First-principles data

| formula | space group | functional | result | experiment |
|---|---|---|---|---|
| CrNiAg2F7 weberite | - | r²SCAN+U | total magnetic moment per atom 0.1 Bohr magnetons per atom | - |
| V4C2AsS | P-6m2 | DFT (r2SCAN) | S-site Vzz 1.82 ×10²¹ V/m²; η of the EFG at S 0.00; absolute value of the nuclear quadrupole coupling constant of sulfur 3.05 MHz; S NQR frequency ν_NQR (highest line) 1.52 MHz | - |
| barium pyrovanadate (Ba2V2O7) | P-1 | r²SCAN shifted to the HSE06 gap | zero-frequency electronic refractive index 1.92; high-frequency dielectric constant 3.68; index of refraction at 589 nm 1.96; Δn (long-wavelength limit) 0.050; Δn at 589 nm 0.055; Abbe number 31 | - |
| Au6HfSc | C2/m | DFT (r2SCAN) | 3d-projected electron count per Sc site in the occupied bands 1.9; centroid of the occupied Sc 3d PDOS (EF = 0) -2.83 eV; 5d-projected electron count per Hf site in the occupied bands 3.1; centroid of the occupied Hf 5d PDOS (EF = 0) -3.32 eV; 5d-projected electron count per Au site in the occupied bands 9.6; centroid of the occupied Au 5d PDOS (EF = 0) -4.98 eV | - |
| MnPtS4 | C2/m | r²SCAN+rVV10 | electron effective mass parallel to the layers 0.74 mₑ; electron DOS mass mde 3.0 mₑ; electron effective density of states (Nc) at 300 K 1.3e+20 per cm³; E(next same-spin CB) − E(lowest CB) 0.00 eV; mh* 0.84 mₑ; intralayer hole effective mass 1.2 mₑ | - |
| MnNi6Rh2 | C2/m | DFT (r2SCAN) | maximum ρλ over the transport axes 11.7 ×10⁻¹⁶ Ω m²; charge-current spin polarization Pj 58 % | - |
| GaCs3S3 | C2/m | r²SCAN+rVV10 | electron effective mass along an axis tilted 11 degrees from [101] 0.31 mₑ; conduction-band effective mass along b 0.34 mₑ; electron effective mass along an axis tilted 5 degrees from [10−1] 0.49 mₑ | - |
| MgLiAsO4 | Cmcm | DFT (r2SCAN) | average electron effective mass 0.48 mₑ | - |
| Ba3Ge2B6O16 | P-1 | DFT (r2SCAN) | atomic volume 12 A^3/atom | volume 11.74 Å³/atom (293 K, diffraction) |
| Ga2Mg2Ba3 | Pbcm | DFT (r2SCAN) | 5p-projected electron count per Ba site in the occupied bands 6.0; centroid of the occupied Ba 5p PDOS (EF = 0) -14.18 eV; 4s-projected electron count per Ga site in the occupied bands 1.7; centroid of the occupied Ga 4s PDOS (EF = 0) -5.70 eV; 4p-projected electron count per Ga site in the occupied bands 3.6; centroid of the occupied Ga 4p PDOS (EF = 0) -1.15 eV | - |
| Sn2Mn2Sc | I4/mmm | DFT (r2SCAN) | atomic volume 21 A^3/atom | - |
| MnZrC | P-62m | DFT (r2SCAN) | CIELAB lightness L* 79; a* -2; CIELAB b* 8; chroma C* 8 | - |
| Cu2CaF6 | C2/m | hybrid DFT (HSE06) | calculated Eg^dir 5.03 eV | - |
| NiGePoO | P4/nmm | hybrid DFT (HSE06) | calculated E_gap 0.0 eV | - |
| Hf3Pt3Zn2 | P63/mcm | DFT (r2SCAN) | atomic volume 17 A^3/atom | - |
| CuAu3Ga2 | Pmmn | DFT (r2SCAN) | CIELAB lightness L* 87; a* 0.00; CIELAB b* 8; chroma C* 8 | - |